cubic TaZrMn4 [F-43m], in the HfZrMn4 lattice by r2SCAN meta-GGA → magnetic moment 0.93 μB per atom
CrAu4 [C2/m], +4.5% biaxial strain in the (001) plane by DFT (PBEsol) → magnetic moment 0.00 μB per atom
Mn2GaSi [P4/mmm] by LDA+SOC → magnetic moment 0.92 μB per atom
CoCu5 [P4/mmm], on the lattice of CoPt5 by DFT (PBEsol) → magnetic moment 0.31 μB per atom
Sc2CoIn [P4/mmm], -1% biaxial strain in the (100) plane by r2SCAN meta-GGA → magnetic moment 0.24 μB per atom
tetragonal CoNi3 [P4/mmm] by r2SCAN meta-GGA → magnetic moment 0.99 μB per atom; vs experimental value: CoNi3 (Fm-3m): saturation moment per atom = 0.9 μB (extrapolated to 0 K and infinite field, magnetic induction)
orthorhombic VO2At [Cmcm] by r2SCAN+D3(BJ) → magnetic moment 0.24 μB per atom
tetragonal La4Ni3O8 [I4/mmm] by r2SCAN meta-GGA → magnetic moment 0.13 μB per atom
K2CuF2Br2 [C2/m] by PBEsol+SOC → magnetic moment 0.14 μB per atom
Heusler Co2MnGa, (111) in-plane biaxial strain of +1% by HSE06 hybrid DFT → magnetic moment 1.88 μB per atom; vs experimental value: unstrained Co2MnGa (L21 full Heusler (Cu2MnAl type), Fm-3m): saturation moment per atom = 1.012 μB (magnetometry)
hexagonal ZrMoS2Te2 [P-6m2] by LDA (VWN) → magnetic moment 0.00 μB per atom
orthorhombic CrAu5 [Cmmm], (001) in-plane biaxial strain of -2.25% by HSEsol → magnetic moment 0.00 μB per atom
stannite CuMn2InSe4, (001) in-plane biaxial strain of -1.5% by r2SCAN+rVV10 → magnetic moment 0.00 μB per atom
tetragonal TiTaCo2Ge2 [P4mm], in the TiTaV2Ge2 lattice by DFT (PBEsol) → magnetic moment 0.05 μB per atom
hexagonal Ru2Si [P-62m], in the Pd2Si lattice by optB86b-vdW → magnetic moment 0.00 μB per atom
rhombohedral Eu4MgSe2Te3 [R3m] by HISS → magnetic moment 2.80 μB per atom
cubic Mn3Pt [Pm-3m] by DFT (PBEsol) → magnetic moment 0.40 μB per atom
tetragonal CrPt2Pd [P4/mmm] by HSE12 → magnetic moment 0.68 μB per atom
Gd2B [R-3m] by PBEsol+SOC → magnetic moment 5.08 μB per atom
cubic CrMn2Si [Fm-3m], in the WMn2Si lattice by r2SCAN meta-GGA (remark: doubtful) → magnetic moment 0.74 μB per atom
monoclinic CoPtNi4 [P2/m] by r2SCAN+rVV10 → magnetic moment 0.91 μB per atom
cubic MgMoRuIr [F-43m], in the MgTaRuIr lattice by DFT (PBEsol) → magnetic moment 0.00 μB per atom
trigonal TiV2CN2 [P3m1] by r2SCAN+rVV10 → magnetic moment 0.26 μB per atom
Ba2TiMnSe6 [P-3m1], +0.75% biaxial strain in the (0001) plane by r2SCAN meta-GGA (remark: not the ground state) → magnetic moment 0.30 μB per atom